DFT results

Formula; Symmetry; Theory; Remark; Result; measured
cubic perovskite BaZrO₃; -; SevenNet-l3i5 (machine-learned potential); -; "shear modulus (Hill average) 88.45 GPa; Young's modulus (Hill average) 221.4 GPa; elastic constant C11 289.5 GPa; elastic constant C12 78.37 GPa; elastic constant C44 78.56 GPa; Poisson's ratio (Hill average) 0.252"; shear modulus = 103 GPa (cubic perovskite), Young's modulus = 240.5 GPa (polycrystal, 96% dense, 298 K), Poisson's ratio = 0.31
ZrTiGe₂; No. 51; MACE-MPA-0 (machine-learned potential); doubtful; "shear modulus (Hill average) 39.55 GPa; Young's modulus (Hill average) 107.9 GPa; Poisson's ratio (Hill average) 0.364; longitudinal speed of sound in a polycrystal 5.277 km/s; transverse speed of sound in a polycrystal 2.441 km/s; elastic Debye temperature 313.6 K"; -
AsNbO4; P-1; MACE-MPA-0+D3(BJ) (machine-learned potential); -; "shear modulus (Hill average) 39.22 GPa; Young's modulus (Hill average) 93.19 GPa; Poisson's ratio (Hill average) 0.188; longitudinal speed of sound in a polycrystal 4.674 km/s; transverse speed of sound in a polycrystal 2.897 km/s; elastic Debye temperature 397.2 K"; -
MgO; No. 216; GGA-PBE; -; "shear modulus (Hill average) 47.17 GPa; Young's modulus (Hill average) 124.5 GPa; elastic constant C11 143.3 GPa; elastic constant C12 101.4 GPa; elastic constant C44 80.50 GPa"; "MgO (Fm-3m): shear modulus = 130.2 GPa (experimental value quoted from Sinogeikin and Bass); MgO (cubic, Fm-3m): Young's modulus = 320 GPa"
Ga₄Al₂PAs₅; No. 8; PET-OMat-S (machine-learned potential); -; "shear modulus (Hill average) 40.39 GPa; Young's modulus (Hill average) 100.2 GPa"; -
Co3ZnF8; P2/m; PET-OMat-S (machine-learned potential); -; "shear modulus (Hill average) 35.46 GPa; Young's modulus (Hill average) 94.84 GPa; Poisson's ratio (Hill average) 0.337; longitudinal speed of sound in a polycrystal 5.669 km/s; transverse speed of sound in a polycrystal 2.809 km/s; elastic Debye temperature 408.4 K"; -
CoPt₃Ni₂Si₃; No. 156; MACE-MPA-0 (machine-learned potential); -; "shear modulus (Hill average) 19.33 GPa; Young's modulus (Hill average) 55.80 GPa; elastic constant C11 254.9 GPa; elastic constant C12 154.8 GPa; elastic constant C13 143.1 GPa; elastic constant C33 162.0 GPa"; -
TlGaPAs; No. 156; PET-OMat-S (machine-learned potential); -; "shear modulus (Hill average) 25.58 GPa; Young's modulus (Hill average) 65.82 GPa; elastic constant C11 82.97 GPa; elastic constant C12 37.69 GPa; elastic constant C13 27.58 GPa; elastic constant C33 112.7 GPa"; -
In₄PAs₂Sb; No. 8; GGA-PBEsol; doubtful; "shear modulus (Hill average) 25.26 GPa; Young's modulus (Hill average) 65.53 GPa; Poisson's ratio (Hill average) 0.297; Vickers hardness (empirical estimate) 3.815 GPa; longitudinal speed of sound in a polycrystal 4.003 km/s; transverse speed of sound in a polycrystal 2.152 km/s"; -
wurtzite GaSb; P63mc; GGA-PBE; -; "shear modulus (Hill average) 28.16 GPa; Young's modulus (Hill average) 70.03 GPa; elastic constant C11 86.44 GPa; elastic constant C12 28.69 GPa; elastic constant C13 19.66 GPa; elastic constant C33 100.5 GPa"; "GaSb (phase not stated): shear modulus = 34.2 GPa (isotropic average); GaSb (sphalerite, F-43m): Young's modulus = 76 GPa"
Sr₂CaTi₂O₇; No. 107; rigid-ion Morse (force field); -; "shear modulus (Hill average) 70.02 GPa; Young's modulus (Hill average) 180.4 GPa; elastic constant C11 223.4 GPa; elastic constant C12 95.31 GPa; elastic constant C13 104.0 GPa; elastic constant C33 225.2 GPa"; -
ZrWZn₆; No. 123; PET-OMat-S (machine-learned potential); -; "shear modulus (Hill average) 68.65 GPa; Young's modulus (Hill average) 173.6 GPa; elastic constant C11 187.4 GPa; elastic constant C12 88.83 GPa; elastic constant C13 90.81 GPa; elastic constant C33 188.4 GPa"; -
WC-type MoP; -; PET-OMat-S (machine-learned potential); -; "shear modulus (Hill average) 142.0 GPa; Young's modulus (Hill average) 347.2 GPa; elastic constant C11 325.4 GPa; elastic constant C12 95.31 GPa; elastic constant C13 146.4 GPa; elastic constant C33 520.4 GPa"; -
wurtzite SiC; -; r²SCAN; -; "shear modulus (Hill average) 202.7 GPa; Young's modulus (Hill average) 469.2 GPa; energy relative to the R-3m structure -377.6 meV/atom; Poisson's ratio (Hill average) 0.158; Vickers hardness (empirical estimate) 30.60 GPa"; "SiC (alpha, P63mc): Knoop hardness = 24.32 GPa (abrasive grade, about 98% SiC); SiC (hexagonal, P63mc): Young's modulus = 480 GPa (293 K); SiC (phase not stated): shear modulus = 192 GPa (ceramic, armour-grade tile, density 3.154 g/cm3, ultrasonic), Poisson's ratio = 0.17 (ceramic grade SiC-1)"
CdHg₃S₃Te; No. 156; GGA-PBEsol; -; "shear modulus (Hill average) 13.82 GPa; Young's modulus (Hill average) 38.18 GPa; elastic constant C11 73.24 GPa; elastic constant C12 46.36 GPa; elastic constant C13 38.95 GPa; elastic constant C33 85.39 GPa"; -
Sc₂AlN₃; No. 119; GGA-PBE; -; "shear modulus (Hill average) 54.57 GPa; Young's modulus (Hill average) 146.3 GPa; elastic constant C11 261.4 GPa; elastic constant C12 66.12 GPa; elastic constant C13 131.6 GPa"; -
ScPb₂TaO₆; No. 38; SevenNet-l3i5 (machine-learned potential); -; "shear modulus (Hill average) 41.36 GPa; Young's modulus (Hill average) 109.1 GPa"; -
Al₄AsSb₃; No. 215; PET-OMat-S (machine-learned potential); -; "shear modulus (Hill average) 30.35 GPa; Young's modulus (Hill average) 76.16 GPa; elastic constant C11 79.56 GPa; elastic constant C12 37.85 GPa; elastic constant C44 39.03 GPa"; -
cubic perovskite PbSnO₃; -; GGA-PBEsol; -; "shear modulus (Hill average) 86.32 GPa; Young's modulus (Hill average) 220.1 GPa; elastic constant C11 293.4 GPa; elastic constant C12 97.47 GPa; elastic constant C44 79.32 GPa"; -
KNaTa2O6; P4/mmm; SevenNet-l3i5+D3(BJ) (machine-learned potential); -; "shear modulus (Hill average) 107.9 GPa; Young's modulus (Hill average) 273.1 GPa; elastic constant C11 433.8 GPa; elastic constant C12 75.16 GPa; elastic constant C13 72.23 GPa; elastic constant C33 439.6 GPa"; -
HfZrSi₂S₈; No. 119; MACE-MPA-0 (machine-learned potential); -; "shear modulus (Hill average) 28.46 GPa; Young's modulus (Hill average) 75.47 GPa; elastic constant C11 104.2 GPa; elastic constant C12 30.19 GPa; elastic constant C13 64.83 GPa; elastic constant C33 167.5 GPa"; -
FePdNi6; P4/mmm; PET-OMat-S (machine-learned potential); -; "shear modulus (Hill average) 86.34 GPa; Young's modulus (Hill average) 224.4 GPa; elastic constant C11 254.4 GPa; elastic constant C12 155.3 GPa; elastic constant C13 150.0 GPa; elastic constant C33 260.9 GPa"; -
HgCaOSe; P3m1; MACE-MPA-0 (machine-learned potential); -; "shear modulus (Hill average) 6.02 GPa; Young's modulus (Hill average) 17.37 GPa; elastic constant C11 74.41 GPa; elastic constant C12 46.63 GPa; elastic constant C13 37.14 GPa; elastic constant C33 69.40 GPa"; -
Cd₂SeTe; No. 160; PET-MAD-S 1.6+D3(BJ) (machine-learned potential); -; "shear modulus (Hill average) 14.00 GPa; Young's modulus (Hill average) 37.96 GPa; energy relative to the P3m1 structure -3.51 meV/atom; Poisson's ratio (Hill average) 0.355; longitudinal speed of sound in a polycrystal 3.311 km/s; transverse speed of sound in a polycrystal 1.568 km/s"; -
γ-CuCl; -; PET-OMat-S (machine-learned potential); -; "shear modulus (Hill average) 10.09 GPa; Young's modulus (Hill average) 28.44 GPa; elastic constant C11 59.35 GPa; elastic constant C12 48.30 GPa; elastic constant C44 15.10 GPa; Poisson's ratio (Hill average) 0.409"; shear modulus = 8.9 GPa, Young's modulus = 24.8 GPa, C11 = 47 GPa (sphalerite, 300 K), C12 = 36.3 GPa (sphalerite), C44 = 14.5 GPa (sphalerite, 300 K), Poisson's ratio = 0.396 (zincblende, Hill average from single-crystal stiffnesses, ultrasonic pulse)
MgSnTe₂; No. 123; MACE-MPA-0 (machine-learned potential); -; "shear modulus (Hill average) 20.65 GPa; Young's modulus (Hill average) 52.30 GPa; elastic constant C11 63.48 GPa; elastic constant C12 30.81 GPa; elastic constant C13 18.28 GPa; elastic constant C33 74.29 GPa"; -
Rb₄RhAuC₄; No. 164; MACE-MPA-0 (machine-learned potential); -; "shear modulus (Hill average) 14.55 GPa; Young's modulus (Hill average) 38.38 GPa; elastic constant C11 39.29 GPa; elastic constant C12 19.86 GPa; elastic constant C13 8.17 GPa; elastic constant C33 234.6 GPa"; -
In₃P₂As; No. 44; r²SCAN+D3(BJ)-ATM; -; "shear modulus (Hill average) 32.57 GPa; Young's modulus (Hill average) 84.03 GPa; Poisson's ratio (Hill average) 0.290; Vickers hardness (empirical estimate) 4.918 GPa; longitudinal speed of sound in a polycrystal 4.667 km/s"; -
Cu4InGa3O8; C2/m; LDA; -; "shear modulus (Hill average) 57.38 GPa; Young's modulus (Hill average) 154.9 GPa; Poisson's ratio (Hill average) 0.350; longitudinal speed of sound in a polycrystal 6.154 km/s; transverse speed of sound in a polycrystal 2.959 km/s"; -
HfTiCN; No. 156; PET-OMAD-S (machine-learned potential); -; "shear modulus (Hill average) 133.6 GPa; Young's modulus (Hill average) 337.0 GPa; elastic constant C11 449.1 GPa; elastic constant C12 138.1 GPa; elastic constant C13 117.9 GPa; elastic constant C33 472.0 GPa"; -
PtCo₂Ni; No. 156; PET-OMat-S (machine-learned potential); -; "shear modulus (Hill average) 90.99 GPa; Young's modulus (Hill average) 238.2 GPa; elastic constant C11 364.4 GPa; elastic constant C12 152.4 GPa; elastic constant C13 122.0 GPa; elastic constant C33 350.6 GPa"; -
In₆NP₅; No. 21; SevenNet-0 (machine-learned potential); -; "shear modulus (Hill average) 22.94 GPa; Young's modulus (Hill average) 60.80 GPa; Poisson's ratio (Hill average) 0.325; Vickers hardness (empirical estimate) 3.464 GPa; longitudinal speed of sound in a polycrystal 4.261 km/s; transverse speed of sound in a polycrystal 2.169 km/s"; -